As measured, CoP2 (P21/c) has a band gap of 0.34 eV (powder, temperature dependence of resistivity). At the DD-r2SCANH level, CoP₂ in P2₁/c, #14 (on the r2SCAN structure) shows a calculated lowest direct bandgap of 0.74 eV.
At the B3LYP level, Ag₂MoI₄O₁₄ in C2/c, #15 shows a calculated lowest direct bandgap of 3.83 eV.
At the revPBE level, CaI₂ in P3̄m1, #164 (remark: it relaxed far from the starting structure) shows a calculated lowest direct bandgap of 4.46 eV.
At the HSE06 level, tetragonal CsO₂ shows a calculated lowest direct bandgap of 2.05 eV.
In the lab, K3Ta2AsS11 (Cc) shows an optical gap of 2.21 eV (powder, electronic absorption spectroscopy). According to GLLB-SC, K₃Ta₂AsS₁₁ in Cc, #9 (on the r2SCAN structure) has a calculated lowest direct bandgap of 3.25 eV.
In the lab, Pb7Bi4Se13 (C2/m) shows a band gap of 0.29 eV (monoclinic). At the HSE06+D3 level, Pb₇Bi₄Se₁₃ in C2/m, #12 shows a calculated lowest direct bandgap of 0.83 eV.
At the CAM-B3LYP level, Ba₂ZnV₂O₈ in P2₁/c, #14 (on the r2SCAN structure) shows a calculated lowest direct bandgap of 8.37 eV.
Measurements on Ba2YInSe5 (Cmc21) find a band gap of 2.31 eV (powder, diffuse reflectance). At the r2SCANh level, Ba2YInSe5 in Cmc21 shows a calculated lowest direct bandgap of 2.20 eV.
In experiments on Er2S3 (P21/m), the band gap is 2.58 eV (monoclinic, single crystal). According to vdW-DF3-opt2, δ-Er₂S₃ (remark: 4f levels left out) has a calculated lowest direct bandgap of 1.34 eV.
At the PBE0 level, antifluorite Li2Se in Fm-3m shows a calculated lowest direct bandgap of 5.08 eV.
According to r2SCANh, CoB in Pnma has a calculated lowest direct bandgap of 0.14 eV.
At the HSEsol level, hexagonal perovskite Ba₅Ta₄O₁₅ shows a calculated lowest direct bandgap of 4.58 eV.